Calculated properties

PBEsol+DMFT predicts that the (100) surface of GdFe2B2 (I4/mmm) (7.2 Å film) has a largest local d moment surviving at long times in the paramagnet of 0.971 Bohr magnetons, an instantaneous d-shell moment (maximum over sites) of 1.901 Bohr magnetons and a mass enhancement m*/m of 2.256. DFT (PBEsol) predicts that Sc4BiSbS2 (C2/c) has a density of states within about 0.4 eV of the Fermi energy of 0.533 states/eV per atom, a highest Gamma-point phonon wavenumber of the calculated cell of 290.5 1/cm and an excess enthalpy over a mechanical mixture of Pmmn Sc2SbS and Pmmn Sc2BiS of 2.922 meV/atom. HSE06 hybrid DFT gives MgV2Ga4 (I4/mmm) a density of states within about 0.4 eV of the Fermi energy of 0.340 states/eV per atom. sX-LDA gives a 2D slab of CuAsO2 (P-1) (1 layer) a valence band maximum below the vacuum level of 5.8 eV. AM05 predicts that neutral antisite Ti on the Sb sublattice (Ti_Sb) (next to 3 Ti and 3 Zr) in Zr3TiSb2As2 (P3m1) (32-atom cell) has a density of states within about 0.4 eV of the Fermi energy of 0.620 states/eV per atom. HSE06 hybrid DFT gives a K2MgCoH6(11-20) slab (P-3m1) (5.7 Å film) a computed band gap of 0.0 eV. sX-LDA predicts that a La2LuScO6(11-20) slab (P3m1) (5.6 Å film) has an electron affinity χ of 1.4 eV. DFT (PBEsol) predicts that Y3AuZn2 (P4/mmm) has a density of states within about 0.4 eV of the Fermi energy of 0.788 states/eV per atom. SCAN+rVV10 gives a (10-10) film of FeB2 (about 10 Å thick, with Ru for the outermost Fe) a WF of 4.8 eV. HISS predicts that Ca substituting for Sr in SrCu2O2 (I41/amd) (1 in 6) has a computed largest eigenvalue gap in the neighborhood of the Fermi level of 3.665 eV and a computed ε(lowest unoccupied) − ε(highest occupied) of 3.665 eV. When SrCu2O2 (I41/amd) is measured, the optical gap is 3.34 eV (at an unstated temperature, by spectroscopic ellipsometry, on a polycrystal). r2SCAN meta-GGA predicts that a VCu2(101) slab (I4/mmm) (9.8 Å film) has a WF of 4.5 eV. SevenNet-l3i5 (machine-learned potential) gives a neutral H interstitial in SrSc2TiO6 (Pmn21) (40-atom cell, from the pure elements) a formation energy of 0.6 eV.